DFT results

crystal & symmetry & system & functional & remark & result & lab value \\
\hline
ordered Sc₀.₅Al₀.₅N & P3̄m1, #164 & - & PBEsol & - & cell length a 3.020 Å; c-axis lattice parameter 14.80 Å & - \\
(100)-oriented GaIn₄PAs₄ surface & I4̄m2, #119 & d_slab = 4.2 Å & PBEsol & - & ionization energy 5.1 eV & - \\
Co2Cu2Al & Imm2 & - & PBEsol & - & V/N 11 Å³ per atom & - \\
CuRu3 & Pm-3m & (111) surface, 6.5 Å film & PBEsol & - & density of states within about 0.2 eV of the Fermi energy 1.454 states/eV per atom; spin polarisation of the electronic states near the Fermi level 5.14 %; largest on-site spin moment 0.421 μ_B & - \\
PtSn₂SSe₅ & Cm, #8 & isolated sheet, 2-layer slab & r2SCAN & doubtful & CBM depth below vacuum 4.6 eV & - \\
LiMgAs & F-43m & (110) surface, 11.0 Å film & r2SCAN & - & surface energy per unit area 0.8 J/m2 & - \\
CuAl₂ & - & (001) thin film, approximately 13 Å thick, {111} in cubic notation & r2SCAN & - & work function φ 4.2 eV & - \\
InAgTe2 & P-421m & (100) surface, 11.0 Å film & PBEsol & - & calculated band gap 0.4 eV & bulk InAgTe2 (I-42d): band gap 1.03 eV \\
6R-TaSe₂ & - & - & PBE+D3(BJ) & - & E_f -0.8 eV/atom & - \\
(010)-oriented Sc₃Y₂N₅ surface & Immm, #71 & d_slab = 4.7 Å & PBE & - & ionization energy 3.1 eV & - \\
Sc₂YLaO₆ & I4̄2m, #121 & - & PBEsol & - & cell length a 5.597 Å; c-axis lattice parameter 8.017 Å; crystallographic density Dx 5.471 g cm⁻³; nearest-neighbor distance averaged over all atoms 2.117 Å; average distance between Sc and its 6 nearest neighbours 2.057 Å & - \\
A15 Zr3Sn & Pm-3n & - & PBEsol & - & density of states within about 0.4 eV of the Fermi energy 1.259 states/eV per atom & - \\
NbTaLiNaO₆ & R3, #146 & - & optB88-vdW & - & calculated max. energy gap near EF 3.248 eV; calculated HOMO-LUMO gap 3.248 eV & - \\
(110)-oriented Cu₃Ni₂ surface & I4/mmm, #139 & d_slab = 3.5 Å & PBEsol & - & nearest-neighbor distance averaged over all atoms 2.389 Å; slab thickness between the outermost nuclei 1.756 Å; shortest interatomic distance 2.346 Å & - \\
(101̄0)-oriented Al₃InSc₂N₆ surface & P31m, #157 & d_slab = 14.8 Å & PET-OMat-S (machine-learned potential) & - & surface energy per unit area 1.3 J/m2 & - \\
W4S5Se3 & P3m1 & Ta substituting for W (site 4 of 4), 1 in 12 & MACE-MPA-0 (machine-learned potential) & doubtful: it includes the strain energy of another functional's geometry & ΔE_sub -0.6 eV & - \\
Al₂Se₂ClBr & Pmm2, #25 & oxygen at the bromine position, ε_biaxial = -1.2%, strain plane (001) in the ordered-cell basis, doping level 1/4 & PBE+D3 & - & ΔE_sub -0.9 eV & - \\
(010)-oriented NiPdCoFe₃ surface & Amm2, #38 & d_slab = 3.6 Å & LDA & - & nearest-neighbor distance averaged over all atoms 2.369 Å; slab thickness between the outermost nuclei 2.626 Å; shortest interatomic distance 2.297 Å & - \\
sulvanite-type Cu3TaS4 & P-43m & - & HSEsol & - & calculated band gap 2.9 eV & band gap 2.83 eV (powder, optical spectroscopy) \\
Pb₃SrS₂Se₂ & R3̄m, #166 & barium at the strontium position, sublattice concentration 1/4 & PBEsol & - & ΔE_sub 0.2 eV & - \\
(010)-oriented VInO₄-V surface & - & d_slab = 5.7 Å & PBE & - & ionization energy 7.9 eV & - \\
pyrophanite (TiMnO₃) & - & neutral titanium-on-manganese antisite defect, vs. pure elements, 40 atoms/cell & PBEsol & doubtful & E_form -2.4 eV & - \\
ZnCd₂MgTe₄ & Amm2, #38 & - & r2SCAN & - & cell length a 4.536 Å; b lattice parameter 9.130 Å; c-axis lattice parameter 12.80 Å & - \\
ZrWS2 & Pmm2 & Se substituting for S (next to 4 W and 2 Zr), 25% Se & PBEsol & - & density of states within about 0.4 eV of the Fermi energy 0.608 states/eV per atom & - \\
Ga₃TeS₂ & - & isolated sheet & PBEsol & - & ionization energy 5.7 eV & - \\
(010)-oriented ZrPbS₃ surface & Pnma, #62 & d_slab = 7.4 Å & PBEsol & - & CBM depth below vacuum 4.4 eV & - \\
HfSiC₂ & Cm, #8 & aluminum at the silicon position (site 1 of 4), sublattice concentration 1/12 & PBEsol & - & ΔE_sub 0.7 eV & - \\
Al2O3 & R-3 & (11-20) surface, 7.2 Å film & PBEsol & - & CBM depth below vacuum 3.8 eV & Al2O3 (phase not stated): electron affinity 1.35 eV \\
Bi₂Te₃ & R3̄m, #166 & neutral missing tellurium atom (3-fold site), Te-rich case, periodic cell with 35 atoms & PBE+D4 & doubtful: it includes the strain energy of another functional's geometry & E_form 1.7 eV & - \\
Co₂Rh & Immm, #71 & - & PBE & - & V/N 12 Å³ per atom & - \\
HfC & - & (001) film, about 12 Å thick, with Nb for the outermost Hf & r2SCAN & - & density of states within about 0.2 eV of the Fermi energy 0.162 states/eV per atom & - \\
VTaC₂ & R3̄m, #166 & - & PBEsol & - & density of states within about 0.4 eV of the Fermi energy 0.417 states/eV per atom & - \\